Calculated properties

Si5C4Ge (I-4, #82) by r2SCAN → volume per atom 12.0 Å³ per atom
YLuHgO2 (I4mm, #107) by HSE06 → volume per atom 18.1 Å³ per atom
CdSe (P42/mnm) by MACE-MPA-0 (machine-learned potential) → volume per atom 31.6 Å³ per atom [lab value: CdSe (P63mc): volume = 28.05 Å³/atom (diffraction)]
MgHfGa2 (P4/mmm, #123) by PBEsol → volume per atom 17.2 Å³ per atom
BaCaZnBiAs (Cmc21, #36) by PBEsol → volume per atom 29.0 Å³ per atom
lime (CaO), external pressure of 12 GPa by SCAN+rVV10 → volume per atom 12.6 Å³ per atom [lab value: CaO (Fm-3m) at ambient pressure: volume = 13.94 Å³/atom (298 K, diffraction)]
Fe4Al3Ge (P4/mmm, #123) by HSE06 (remark: doubtful: it relaxed to a cell whose proportions differ from the given one's by over 8%) → volume per atom 12.4 Å³ per atom
GaAl3As3Sb (P3m1), -2.4% biaxial strain in the (0001) plane by GFN1-xTB (tight binding) → volume per atom 22.4 Å³ per atom
Sc2RuZn2 (I4/mmm, #139) by HSE06 → volume per atom 17.3 Å³ per atom
Ba2TlSbO6 (I4/m, #87), external pressure of 12 GPa by PBEsol → volume per atom 13.7 Å³ per atom
In3Ga2AsSb4 (R3m, #160) by PBEsol → volume per atom 30.9 Å³ per atom
AsTeCl (C2/m, #12) by r2SCAN+D3(BJ) → volume per atom 27.3 Å³ per atom
AgAlF6 (R-3) by SOGGA11 → volume per atom 14.8 Å³ per atom
ScPt2Sn (P4/mmm, #123) by HSE06 → volume per atom 17.8 Å³ per atom [lab value: ScPt2Sn (Fm-3m): volume = 17.28 Å³/atom (diffraction)]
InGa3PSb3 (P3m1, #156), +2% uniaxial strain parallel to [0001] by r2SCAN+rVV10 → volume per atom 28.1 Å³ per atom
Ga3AlP2Sb2 (R3m, #160), -1.2% uniaxial strain parallel to [11-20] by PBEsol → volume per atom 24.2 Å³ per atom
Zr2Pd (Fmmm, #69) by PBEsol → volume per atom 19.4 Å³ per atom [lab value: Zr2Pd (I4/mmm): volume = 19.87 Å³/atom (diffraction)]
InGa6N5As2 (R3m) by r2SCAN → volume per atom 14.9 Å³ per atom
Tl2Ga2Se3Te (R3m, #160) by BEEF-vdW → volume per atom 32.7 Å³ per atom
MgCd2HgSeTe3 (Cm) by PBEsol → volume per atom 32.5 Å³ per atom
A15 Nb3Au by r2SCAN+SOC → volume per atom 17.7 Å³ per atom [lab value: volume = 17.73 Å³/atom (diffraction)]
Nb2Ni2GeSi (P4mm, #99) by r2SCAN+rVV10 → volume per atom 13.8 Å³ per atom
wolframite-type gallium tantalate, biaxially strained by +2.4% in the (001) plane by PBEsol → volume per atom 10.9 Å³ per atom
Zn4Al (C2/m, #12) by PET-MAD-S 1.6 (machine-learned potential) → volume per atom 14.7 Å³ per atom